Calculated properties

Task: estimate the r2SCAN-L result for Cu3IrTi4 [No. 99].
Answer: formation energy -0.27 eV per atom

Task: estimate the HSEsol result for O2Ti [No. 12].
Answer: calculated smallest direct gap 4.220 eV
Experiment gives O2Ti (anatase, I41/amd) a smallest direct gap of 3.5 eV.

Q: What does r2SCAN+rVV10 give for AlB2-type B2Mn (+3.38% shear strain between [0001] and [11-20])?
A: The net magnetic moment is 0.00 μB per atom.
Experimentally, unstrained B2Mn (AlB2 type, P6/mmm) has a saturation moment per atom of 0.0833 μB (bulk magnetic measurements).

Task: estimate the DFT (PBEsol) result for AgNiTi2 [No. 123].
Answer: formation energy -0.16 eV per atom

Task: estimate the SCAN+rVV10 result for CaGaGePd [No. 160] (remark: doubtful: it includes the strain energy of another functional's geometry).
Answer: formation energy -0.68 eV per atom

Q: What does DFT (PBEsol) give for As3N4O4Sb [No. 1]?
A: The longitudinal speed of sound in a polycrystal is 3.919 km/s, the transverse speed of sound in a polycrystal is 2.263 km/s and the elastic Debye temperature is 295.8 K.

Q: What does PBEsol+D3(BJ) give for SiP [R-3m] (at 4.5 GPa) (remark: without LO-TO splitting)?
A: The highest zone-center phonon frequency is 571 cm⁻¹.
When SiP (Cmc21) at ambient pressure is measured, the highest zone-centre phonon is 554 cm⁻¹ (polarised Raman).

Q: What does AM05 give for CoGeSn [No. 216]?
A: The formation energy is -0.14 eV per atom.

Task: estimate the optB88-vdW result for Hf2Ru [No. 139] (on the lattice of Ti2Ru).
Answer: calculated band gap 0.00 eV

Task: estimate the rVV10 result for AcHgIO6 [No. 149] (+3% biaxial strain in the (10-10) plane).
Answer: calculated band gap 1.01 eV

Q: What does DFT (PBEsol) give for BaMo2O8Sr [No. 6] (+1.6% biaxial strain in the (100) plane, other dimensions held) (remark: without LO-TO splitting)?
A: The highest zone-center phonon frequency is 904 cm⁻¹.
When unstrained BaMo2O8Sr (alloy, I41/a) is measured, the highest zone-centre phonon is 892 cm⁻¹ (FT-Raman).

Q: What does r2SCAN meta-GGA give for Na4P2Ra [No. 166]?
A: The hole mass (harmonic mean over directions) is 0.444 m_e.